{"compound": "AgInSn", "space_group": "P3m1", "method": "SevenNet-l3i5 (machine-learned potential)", "remark": "without LO-TO splitting", "highest optical phonon frequency at Γ [cm^-1]": 117}
{"compound": "GeSi₅", "space_group": "I4̄m2", "system": "at 4 GPa", "method": "PET-OMAD-S (machine-learned potential)", "remark": "without LO-TO splitting", "highest optical phonon frequency at Γ [cm^-1]": 517}
{"compound": "platinum disulfide", "space_group": "P3̄m1", "method": "PBE+D3(BJ)", "remark": "without LO-TO splitting", "highest optical phonon frequency at Γ [cm^-1]": 331, "experiment": "PtS2 (P-3m1): highest zone-centre phonon = 343 cm⁻¹ (film, Raman)"}
{"compound": "W3MoO12", "space_group": "P4mm", "method": "PET-OMat-S (machine-learned potential)", "remark": "without LO-TO splitting", "highest optical phonon frequency at Γ [cm^-1]": 1013}
{"compound": "ordered BeSe₀.₂₅S₀.₇₅", "space_group": "P4̄3m", "method": "GGA-PBEsol", "remark": "without LO-TO splitting", "highest optical phonon frequency at Γ [cm^-1]": 658}
{"compound": "wurtzite AlN", "space_group": "P63mc", "system": "+1.6% uniaxial strain along [0001], other dimensions held", "method": "PBEsol+D3", "remark": "without LO-TO splitting", "highest optical phonon frequency at Γ [cm^-1]": 715, "experiment": "AlN (F-43m): highest zone-centre phonon = 646 cm⁻¹ (film, infrared spectroscopic ellipsometry)"}
{"compound": "CdBeF₄", "space_group": "Cmmm", "method": "GGA-PBEsol", "remark": "without LO-TO splitting", "highest optical phonon frequency at Γ [cm^-1]": 711}
{"compound": "TiW", "space_group": "Pm3̄m", "system": "uniaxially strained by +2.4% along [111]", "method": "r²SCAN", "remark": "without LO-TO splitting", "highest optical phonon frequency at Γ [cm^-1]": 249}
{"compound": "indium monoselenide", "system": "2D form", "method": "GGA-PBE", "remark": "without LO-TO splitting", "highest optical phonon frequency at Γ [cm^-1]": 216}
{"compound": "BaCdOS", "space_group": "Cmcm", "system": "cell parameters taken from BaZnOS", "method": "GGA-PBEsol", "remark": "without LO-TO splitting", "highest optical phonon frequency at Γ [cm^-1]": 591}
{"compound": "ordered InSe₀.₅S₀.₅", "space_group": "P6̄m2", "system": "+1% biaxial strain parallel to (0001)", "method": "PET-MAD-S 1.6+D3(BJ) (machine-learned potential)", "remark": "without LO-TO splitting", "highest optical phonon frequency at Γ [cm^-1]": 276}
{"compound": "zinc silicon nitride", "space_group": "P3m1", "method": "GGA-PBEsol", "remark": "without LO-TO splitting", "highest optical phonon frequency at Γ [cm^-1]": 989}
{"compound": "LiNbO3-type lithium tantalate", "system": "-1.2% biaxial strain parallel to (0001)", "method": "SevenNet-l3i5+D3(BJ) (machine-learned potential)", "remark": "without LO-TO splitting", "highest optical phonon frequency at Γ [cm^-1]": 911}
{"compound": "aluminum phosphate", "space_group": "I4̄", "method": "SevenNet-0 (machine-learned potential)", "remark": "without LO-TO splitting", "highest optical phonon frequency at Γ [cm^-1]": 1083}
{"compound": "zirconium disulfide", "space_group": "P2₁/c", "method": "GGA-PBEsol", "remark": "without LO-TO splitting", "highest optical phonon frequency at Γ [cm^-1]": 395, "experiment": "ZrS2 (P-3m1): highest zone-centre phonon = 335 cm⁻¹ (Raman at room temperature)"}
{"compound": "InAlAsSb", "space_group": "P3m1", "system": "-0.75% biaxial strain parallel to (101̄0)", "method": "LDA", "remark": "without LO-TO splitting", "highest optical phonon frequency at Γ [cm^-1]": 350}
{"compound": "Ca₃AlN₃", "space_group": "P4/mmm", "method": "MACE-MPA-0 (machine-learned potential)", "remark": "without LO-TO splitting", "highest optical phonon frequency at Γ [cm^-1]": 879}
{"compound": "cubic cadmium telluride", "system": "+0.5% biaxial strain parallel to (110)", "method": "GGA-PBEsol", "remark": "without LO-TO splitting", "highest optical phonon frequency at Γ [cm^-1]": 141, "experiment": "unstrained CdTe (F-43m): highest zone-centre phonon = 141 cm⁻¹ (Raman scattering)"}
{"compound": "Bi₂SSeTe", "system": "2D form", "method": "PBE+D3", "remark": "without LO-TO splitting", "highest optical phonon frequency at Γ [cm^-1]": 224}
{"compound": "Na4AsBr", "space_group": "I4/mmm", "system": "-3% biaxial strain in the (001) plane, other dimensions held", "method": "PET-OMAD-S (machine-learned potential)", "remark": "without LO-TO splitting", "highest optical phonon frequency at Γ [cm^-1]": 223}
{"compound": "βII-lithium orthovanadate", "system": "-0.75% biaxial strain parallel to (001)", "method": "GGA-PBEsol", "remark": "without LO-TO splitting", "highest optical phonon frequency at Γ [cm^-1]": 846, "experiment": "unstrained Li3VO4 (Pmn21): highest zone-centre phonon = 884 cm⁻¹ (powder, infrared absorption)"}
{"compound": "HfSnGe₂O₈", "space_group": "I4̄", "method": "MACE-MPA-0+D3(BJ) (machine-learned potential)", "remark": "without LO-TO splitting", "highest optical phonon frequency at Γ [cm^-1]": 754}
{"compound": "Zr₃Te₂S", "space_group": "R32", "system": "+0.8% biaxial strain parallel to (0001)", "method": "GGA-PBE", "remark": "without LO-TO splitting", "highest optical phonon frequency at Γ [cm^-1]": 245}
{"compound": "titanium orthosilicate", "space_group": "P2", "system": "uniaxially strained by +3% along [001], zero transverse strain", "method": "SevenNet-l3i5 (machine-learned potential)", "remark": "without LO-TO splitting", "highest optical phonon frequency at Γ [cm^-1]": 1069}
{"compound": "Li₂TaNbO₆", "space_group": "Amm2", "method": "SevenNet-0 (machine-learned potential)", "remark": "without LO-TO splitting", "highest optical phonon frequency at Γ [cm^-1]": 863}
{"compound": "LaScInN₃", "space_group": "Imm2", "system": "cell parameters taken from YScInN₃", "method": "GGA-PBEsol", "remark": "without LO-TO splitting", "highest optical phonon frequency at Γ [cm^-1]": 572}
{"compound": "Ga3PSb2", "space_group": "Imm2", "system": "-2.4% biaxial strain in the (010) plane", "method": "GGA-PBEsol", "remark": "without LO-TO splitting", "highest optical phonon frequency at Γ [cm^-1]": 356}
{"compound": "ordered In₀.₅Sc₀.₅N", "space_group": "P3m1", "system": "at 6 GPa", "method": "GGA-PBEsol", "remark": "without LO-TO splitting", "highest optical phonon frequency at Γ [cm^-1]": 577}
{"compound": "Ga6PAs5", "space_group": "P3m1", "method": "GFN1-xTB (tight binding)", "remark": "without LO-TO splitting", "highest optical phonon frequency at Γ [cm^-1]": 316}
{"compound": "CSi₃", "space_group": "P4̄m2", "method": "GFN1-xTB (tight binding)", "remark": "without LO-TO splitting", "highest optical phonon frequency at Γ [cm^-1]": 525}
{"compound": "Hf₂Ti₂CrC₅", "space_group": "R3̄m", "method": "PET-OMat-S (machine-learned potential)", "remark": "without LO-TO splitting", "highest optical phonon frequency at Γ [cm^-1]": 671}
{"compound": "ordered GeSe₀.₄Te₀.₆", "space_group": "R3̄m", "method": "PET-OMat-S (machine-learned potential)", "remark": "without LO-TO splitting", "highest optical phonon frequency at Γ [cm^-1]": 185}